DFT results

| Compound | Space group | Method | Remark | Result | expt. |
|---|---|---|---|---|---|
| B20 CoSi | P213 | r2SCAN+D4 | - | formation energy -0.53 eV/atom | formation enthalpy -24 kcal/mol, or -0.52 eV/atom (FeSi type) |
| eta-AuSn$_{4}$ | No. 68 | DFT-PBEsol | - | lattice constant a 6.538 Å; lattice constant b 11.707 Å; lattice constant c 6.504 Å | a = 6.516 Å (298 K, Bond X-ray diffractometry, on the paper's own axes) |
| wurtzite-derived ZnSiN$_{2}$ | - | DFT-PBE | - | formation energy -0.76 eV/atom | - |
| LaOBr | P4/nmm | DFT (LDA) | - | volume 20.0 Å³/atom | volume 21.07 Å³/atom (diffraction) |
| B2 NiGa | No. 221 | DFT-PBEsol | - | volume 11.9 Å³/atom | volume 12.02 Å³/atom (diffraction) |
| zircon-type NdVO$_{4}$ | - | HSEsol | - | highest phonon at Γ with LO-TO splitting 994 cm⁻¹ | - |
| BaLa2ZnO5 | I4/mcm | DFT-PBE | of the electrons alone, at long wavelengths | refractive index 2.19; birefringence 0.0247 | - |
| L12 FePt3 | Pm-3m | revPBE | - | spin moment of Fe 3.36 μB; spin moment of Pt 0.00 μB | ordered moment 3.3 μB (for Fe) |
| Ge3 Ru2 | No. 116 | DFT-PBE | - | calculated least direct gap 0.37 eV | band gap 0.34 eV (tetragonal (high-temperature), high-temperature phase, from resistivity, resistivity vs temperature) |
| Bi3 Cl1 O4 | No. 15 | DFT-PBEsol | - | calculated least direct gap 2.34 eV | - |
| tetragonal BiOBr | No. 129 | r2SCAN+D4 | without LO-TO splitting | highest zone-center phonon 474 cm-1 | - |
| theta-CuAl$_{2}$ | - | SCAN | - | lattice constant a 5.966 Å; lattice constant c 4.802 Å | a = 6.066, c = 4.874 Å (θ (tetragonal)) |